Calculated properties

CoNi6Cu (space group P4/mmm), +1.6% uniaxial strain along [001] / EAM (force field) / elastic strain energy: 1.144 meV atom⁻¹ / uniaxial stress (tension positive): 2.107 GPa
SnGeSiO<sub>6</sub> (space group P2) / SevenNet-l3i5 (machine-learned potential) (remark: without LO-TO splitting) / ω<sub>max</sub>(Γ): 1060 cm-1
SnSO5 (space group Pnma) / SevenNet-0 (machine-learned potential) / volume: 15.5 Å³/atom
niobium nickel silicide Nb<sub>3</sub>NiSi<sub>4</sub> (space group Pm) / MACE-MPA-0 (machine-learned potential) / compression modulus: 196 GPa
cubic Na<sub>2</sub>WO<sub>4</sub>, biaxially strained by +0.8% in the (001) plane / MACE-MPA-0 (machine-learned potential) / volume: 14.4 Å³/atom [measured: unstrained Na2WO4 (Fd-3m): volume = 13.59 Å³/atom (298 K, diffraction)]
GeSi2N4 (space group Pm), -3% uniaxial strain along [100] / DFT-PBEsol / longest Ge bond length in the first coordination shell: 1.826 Å / mean transverse normal strain: 0.854 %
Cd<sub>2</sub>SSe (space group P-4m2), biaxially strained by +1.5% in the (001) plane / HSE06@PBE / calculated electronic band gap: 1.59 eV
B<sub>3</sub>PAsSb (space group P3m1) / DFT-PBEsol / min. optical phonon freq. at Γ (imag. as negative): 101.5 cm-1
Mn2SeTe (space group P-6m2) / SevenNet-l3i5 (machine-learned potential) / min. optical phonon freq. at Γ (imag. as negative): 91.97 cm-1
molybdenum cobalt boride MoCo<sub>2</sub>B<sub>3</sub> (space group Pmc2<sub>1</sub>) / DFT-PBE / a-axis lattice constant: 2.754 Å / lattice constant b: 8.671 Å / cell length c: 4.707 Å
vanadium tin antimonide V<sub>6</sub>SnSb (space group Pm-3), biaxially strained by -1% in the (110) plane / PET-OMat-S (machine-learned potential) / volume: 15.0 Å³/atom
RbH<sub>8</sub>InN<sub>4</sub> (space group P4/n) / DFT-PBEsol / heat of formation: -0.35 eV/atom